HSE06@PBE predicts that Sr₂PbHf₃O₉ (space group P4/mmm) has a calculated E_g of 4.5 eV. HSE06@PBE predicts that Ge₄Se₃Te (space group Pm) ((001) plane strained biaxially by -1.2%) has a calculated E_g of 0.7 eV. PBE+D4 predicts that GaAlAs₂ (space group P3m1) (under 2 GPa) has a calculated E_g of 0.9 eV. In the lab, unstrained BaCu2SnSe4 (orthorhombic, Ama2) shows a band gap of 1.72 eV. PBE predicts that BaCu₂SnSe₄ (space group Ama2) ((100) plane strained biaxially by -0.8%) has a calculated E_g of 0.4 eV. revTPSS gives In₇AlN₇As (space group Pm) a calculated E_g of 0.0 eV. Experiment gives SiO2 (amorphous, fused silica) a band gap of 9.0 eV (298 K). HSE06@PBE gives SiO₂ (space group P6₄22) a calculated E_g of 7.4 eV. Measurements on unstrained LiFeP2O7 (P21) find an optical gap of 2.58 eV (single crystal, absorption edge in optical transmission). PBEsol gives LiFeP₂O₇ (space group P2₁) (under uniaxial strain of -3% in the [001] direction) (remark: not the ground state) a calculated E_g of 0.8 eV. optB88-vdW predicts that HgAlO₂ (space group R-3m) has a calculated E_g of 0.0 eV. WC gives Mn₂Sb (space group P4/nmm) (magnetic moments reversed on every other (100) plane) a calculated E_g of 0.0 eV. HSE06@PBE predicts that SnGeSeTe (space group Pmn2₁) (+1.5% axial strain along [100] at fixed cross-section) has a calculated E_g of 0.7 eV. Experimentally, ZnO (F-43m) has a band gap of 3.27 eV (zinc blende). PBE0@PBE predicts that zincblende ZnO has a calculated E_g of 3.1 eV. PBE0@PBE gives Ge3Si3N8 (space group P-6) (+3% biaxial strain in the (0001) plane, other dimensions held) a calculated E_g of 4.7 eV. PBEsol gives SrCaHg4Bi4 (space group P2/m) (on the lattice of SrCaCd4Bi4) a calculated E_g of 0.0 eV. vdW-DF-cx predicts that CoNiCuSn (space group P2₁/m) has a calculated E_g of 0.0 eV. WC gives IrPt₂NiSi₄ (space group Pm) a calculated E_g of 0.0 eV. PBEsol gives TiPdPt₂Si₃Ge (space group Pm) (under uniaxial strain of -0.75% in the [001] direction) a calculated E_g of 0.0 eV. As measured, Zn0.8Mg0.2O (alloy, wurtzite, P63mc) has an optical gap of 3.75 eV (film, 300 K, nominal composition, Mg fraction 0.1725 by EDX, Tauc plot of absorption). PBE predicts that MgZn4O5 (space group R-3m) (+1.12% shear strain between [0001] and [11-20]) has a calculated E_g of 1.2 eV. When unstrained MgTe (β, wurtzite, P63mc) is measured, the band gap is 3.49 eV (direct). HSE06@PBE gives wurtzite MgTe ((0001) plane strained biaxially by +1.5%) a calculated E_g of 3.0 eV. Measurements on Ag (Fm-3m) at ambient pressure find a band gap of 0 eV (a metal, no gap). PBEsol gives Ag (space group R-3m) (under 4 GPa) a calculated E_g of 0.0 eV. PBE predicts that Mn₂SSe (space group C222) has a calculated E_g of 1.1 eV. HSE06 gives Ga₃AlN₂P₂ (space group P3m1) a calculated E_g of 0.0 eV. PBEsol gives MgZn₅O₆ (space group P31m) ((0001) plane strained biaxially by -2.25%) a calculated E_g of 1.0 eV. As measured, Mg3As2 (cubic, Ia-3) has a band gap of 2.6 eV. HSEsol gives β-Mg₃As₂ a calculated E_g of 1.5 eV. PBE0@PBE gives Li₂NbPO₆ (space group R3) a calculated E_g of 5.9 eV.